| crystal | space group | system | experimental value | method | remark | result |
|---|---|---|---|---|---|---|
| quicklime (CaO) | P6_3/mmc, hexagonal | - | CaO (Fm-3m): highest zone-centre phonon = 295 cm⁻¹ (infrared dielectric response) | PET-OMat-S (machine-learned potential) | without LO-TO splitting | highest phonon wavenumber at q = 0 (without LO–TO splitting) 509 cm-1 |
| GaIn3P3As | Amm2, orthorhombic | - | - | r2SCAN+rVV10 | - | E_f -0.37 eV per atom |
| intermetallic Fe2IrAl3 | P4/mmm, tetragonal | - | - | hybrid DFT (HSE06) | - | magnetic moment 0.77 μB per atom |
| intermetallic Rh3Ru | Pm-3m, cubic | on the lattice of Rh3Co | - | DFT (r2SCAN) | - | mean NN distance 2.658 Å; ⟨d⟩ from the Ru site to its 12 NNs 2.658 Å |
| BeK2Rb2AsP | R3m, rhombohedral | - | - | DFT-PBEsol | - | E_f -0.36 eV per atom |
| intermetallic SrIrNiZn | R3m, rhombohedral | - | - | DFT (r2SCAN) | - | E_f -0.26 eV per atom |
| gallium aluminum nitride (GaAl2N3) | P6_3mc, hexagonal | -0.5% biaxial strain in the (0001) plane | - | DFT (r2SCAN) | - | εzz (z normal to the (0001) plane) 0.257 % |
| silver lanthanum molybdate (LaAgMo2O8) | I-4, tetragonal | +3% biaxial strain in the (001) plane | - | MGGAC | - | calculated bandgap energy 2.88 eV |
| Mg4Se3Te | Cm, monoclinic | +1% uniaxial strain along [010] | - | DFT-PBEsol | - | εs 7.6 |
| intermetallic IrRhAl4 | C2/m, monoclinic | - | - | hybrid DFT (HSE06) | - | θD from elastic constants 532.4 K |
| Ga4HgSb4Te | R3m, rhombohedral | +1% uniaxial strain along [11-20] | - | PET-OMat-S (machine-learned potential) | - | cell volume per atom 31.4 Å³/atom |
| AlPTeSe3 | P1, triclinic | - | - | DFT (r2SCAN) | - | lowest optical phonon frequency at Γ (imaginary shown as negative) 50.36 cm-1; ε∞ (isotropic average) 6.501; zero-frequency electronic refractive index (directional average) 2.550 |
| SnPb2SeS2 | C2/c, monoclinic | - | - | MACE-MPA-0 (machine-learned potential) | - | lowest optical phonon frequency at Γ (imaginary shown as negative) -95.39 cm-1 |
| Rb2TeS2 | Cmc21 | +1% biaxial strain in the (001) plane | - | DFT (r2SCAN) | - | unit-cell edge length a 7.798 Å; b lattice parameter 10.91 Å; c 7.869 Å; crystallographic density Dx 3.599 g/cm^3; mean NN distance 2.830 Å; shortest Rb–neighbor distance in the first coordination shell 3.435 Å |
| Sr3SSe2 | Immm, orthorhombic | - | - | DFT-PBEsol | - | cell volume per atom 28.7 Å³/atom |
| lithium tantalate (LiTaO3) | C2/m, monoclinic | - | - | DFT (r2SCAN) | doubtful: two programs disagree under PBEsol | b lattice parameter 8.352 Å; angle β between the conventional lattice vectors a and c 91.55 ° |